First-principles data

Si4 Ta1 Ti1 in F222, orthorhombic by DFT-PBE → volume 14 Å³ per atom
Cu6 Ni1 in C2/m, monoclinic by PET-OMat-S (machine-learned potential) → volume 12 Å³ per atom
MoAl5 in P6322 by EAM (force field) → volume 17 Å³ per atom [measured: volume 15.43 Å³/atom (diffraction)]
InGa3O6 in Cm by MACE-MPA-0+D3(BJ) (machine-learned potential) → volume 12 Å³ per atom
C2 Mo1 Si1 in P3m1, trigonal by PET-MAD-S 1.6 (machine-learned potential) → volume 12 Å³ per atom
β-tin-type indium antimonide in I-4m2, tetragonal by PET-MAD-S 1.6 (machine-learned potential) → volume 28 Å³ per atom [measured: InSb (F-43m): volume 33.98 Å³/atom (diffraction)]
Fe1 Ni6 in C2/m, monoclinic by EAM (force field) → volume 11 Å³ per atom
Ge2 O12 Si3 Zr1 in P1, triclinic by MACE-MPA-0+D3(BJ) (machine-learned potential) → volume 13 Å³ per atom
zinc-blende InAs in F-43m by DFT-PBE → volume 30 Å³ per atom [measured: volume 27.79 Å³/atom (diffraction)]
N2 Si1 Sr1 in Cmce, orthorhombic by PET-MAD-S 1.6 (machine-learned potential) → volume 14 Å³ per atom [measured: N2 Si1 Sr1 (P21/c): volume 13.81 Å³/atom (diffraction)]
Ni3In2Sb2 in C2/m by PET-OMat-S (machine-learned potential) → volume 18 Å³ per atom
Ta3NbN4O4 in P1 by DFT-r2SCAN → volume 14 Å³ per atom
As2 Hf3 S3 in P-62m, hexagonal by MACE-MPA-0 (machine-learned potential) → volume 20 Å³ per atom
α-cesium chloride in Pm-3m, cubic by DFT-PBEsol → volume 34 Å³ per atom [measured: volume 34.84 Å³/atom (diffraction)]
NaLi3Cl4 in Pm-3m by PET-OMat-S (machine-learned potential) → volume 19 Å³ per atom
As4 Mo1 Ta1 in P1, triclinic by DFT-r2SCAN → volume 18 Å³ per atom
Cd1 Cl4 Fe1 in C2/m, monoclinic by rev-vdW-DF2 → volume 23 Å³ per atom
B19 WIr by DFT-PBEsol → volume 15 Å³ per atom [measured: volume 14.78 Å³/atom (diffraction)]
KO3Br in R3m by DFT-PBE → volume 19 Å³ per atom [measured: volume 16.95 Å³/atom (diffraction)]
Ge1 Pd2 Si1 in Pmn2_1, orthorhombic by DFT-PBE → volume 16 Å³ per atom
layered hexagonal aluminum nitride in P6_3/mmc, hexagonal by DFT-PBEsol → volume 10 Å³ per atom [measured: AlN (P63mc): volume 10.43 Å³/atom (diffraction)]
S2 Sb2 Sn1 Te2 in R3m, rhombohedral by optB88-vdW → volume 30 Å³ per atom
Cd1 O2 Zn1 in Cm, monoclinic by PET-OMat-S (machine-learned potential) → volume 15 Å³ per atom
germanium-II by DFT-PBE → volume 19 Å³ per atom [measured: Ge (Fd-3m): volume 22.63 Å³/atom (diffraction)]
Ca1 Mg1 Mo1 O8 W1 in I-4, tetragonal by PET-OMat-S (machine-learned potential) → volume 12 Å³ per atom
Ag3 Cl1 F2 in I4/mmm, tetragonal by DFT-PBE → volume 18 Å³ per atom
Ge1 Sb2 Se4 in R3m, rhombohedral by rev-vdW-DF2 → volume 26 Å³ per atom
N3 Nb2 Ru1 W1 in Imm2, orthorhombic by PET-MAD-S 1.6 (machine-learned potential) → volume 11 Å³ per atom
Hg2 O4 Te1 in P2/c, monoclinic by r2SCAN+D3(BJ) → volume 19 Å³ per atom
Mo1 O8 Ta1 V2 in Cm, monoclinic by DFT-PBE → volume 13 Å³ per atom
Mo3S5Se in Cm by DFT (LDA) → volume 17 Å³ per atom
O4 Ti1 V1 in Pnc2, orthorhombic by DFT-PBEsol → volume 10 Å³ per atom